Simulation summary

C₁₅H₁₀O₂ (#2), at 0.5 GPa by PET-OMat-S+D3(BJ) (machine-learned potential) (remark: without LO-TO splitting) → highest optical phonon frequency at Γ 3170 1/cm
Ti2NbGa2 (P4/mbm) by HSEsol → electronic density of states near the Fermi level (within about 0.2 eV) 0.692 states/eV per atom
AgCu5P (P4/mmm), +1.2% biaxial strain in the (100) plane by vdW-DF2 → electronic density of states near the Fermi level (within about 0.2 eV) 0.361 states/eV per atom, strain-induced change in total energy 1.023 meV per atom, half-trace of the in-plane stress tensor (compression negative) 0.946 GPa
phenanthrene (C₁₄H₁₀) by r²SCAN+D3(BJ) → volume per atom 9 A^3/atom [experimental value: volume = 10.09 Å³/atom (diffraction)]
HfNbPtS₆ (#156) by HSE12s → calculated energy gap 0.0 eV
Ag₃AsO₃ (#161), +1.5% biaxial strain in the (0001) plane by PBEsol → hole conductivity effective mass (directional harmonic mean) 1.178 mₑ, strain-induced change in total energy 1.501 meV per atom, half-trace of the in-plane stress tensor (compression negative) 1.405 GPa
La2AgSi (Fm-3m) by PBEsol → electronic density of states near the Fermi level (within about 0.2 eV) 0.939 states/eV per atom, average Fermi velocity 2.581 10⁵ m/s, Hill shear modulus 19.95 GPa, isotropic Young's modulus in the Voigt–Reuss–Hill (VRH) scheme 54.23 GPa, C11 80.93 GPa, C12 55.88 GPa
Si₂H₇N₃O₂ (#2) by TASK → calculated energy gap 4.3 eV
K₂CdCl₄ (#12) by LDA → lowest zone-centre optic mode frequency (negative when imaginary) 73.84 1/cm
Ta₂TiGe₃C₆ (#156) by r²SCAN → electronic density of states near the Fermi level (within about 0.4 eV) 0.282 states/eV per atom
MgScIr₄ (#216) by HSE12s → volume per atom 16 A^3/atom
U₃Si₂C₂ (#139) by optB88-vdW → magnetic moment 0.6 μB per atom
V₄Co₅Sb₅ (#82), +2% biaxial strain in the (100) plane by TASK → calculated energy gap 0.9 eV
ordered W₀.₅Mo₀.₅STe (#160) by LDA (remark: doubtful: the gap is so narrow that the bands may be crossed or inverted) → calculated direct band gap 1.330 eV
YLu5Ru4Ni2 (I4/mmm), at 4.5 GPa by SevenNet-0 (machine-learned potential) → volume per atom 18 A^3/atom
Zn₂LaAuTe₄ (#10) by vdW-DF3-opt2 → electronic density of states near the Fermi level (within about 0.2 eV) 0.224 states/eV per atom
Mo3PtB4 (Pmmm), +0.5% uniaxial strain along [100] by WC → electronic density of states near the Fermi level (within about 0.2 eV) 0.490 states/eV per atom
KBa₂BiO₅ (#71), -0.5% biaxial strain in the (010) plane by LAK → volume per atom 19 A^3/atom
Ru₂NiPtSi₂ (#123) by HSE06 → formation energy from the elements -0.4 eV per atom
RuAgP (F-43m) by r²SCAN → ρ 8.618 g/cc, average nearest-neighbor distance 2.467 Å, a-axis lattice constant 5.697 Å, ⟨d⟩ from the Ag site to its 4 NNs 2.467 Å
La₆Al₂NO (#225), -1% biaxial strain in the (110) plane by r²SCAN → volume per atom 26 A^3/atom
Fe₆CN₂ (#162) by PBEsol → electronic density of states near the Fermi level (within about 0.2 eV) 0.989 states/eV per atom, spin polarisation near the Fermi level -50.34 %, Hill shear modulus 91.48 GPa, isotropic Young's modulus in the Voigt–Reuss–Hill (VRH) scheme 246.2 GPa, C11 363.0 GPa, C12 171.9 GPa
C₉H₅N (#2) by rVV10 → volume per atom 11 A^3/atom [experimental value: volume = 11.57 Å³/atom (173 K, diffraction)]
In2AlSbAs2 (P-3m1) by LDA → electronic density of states near the Fermi level (within about 0.2 eV) 0.473 states/eV per atom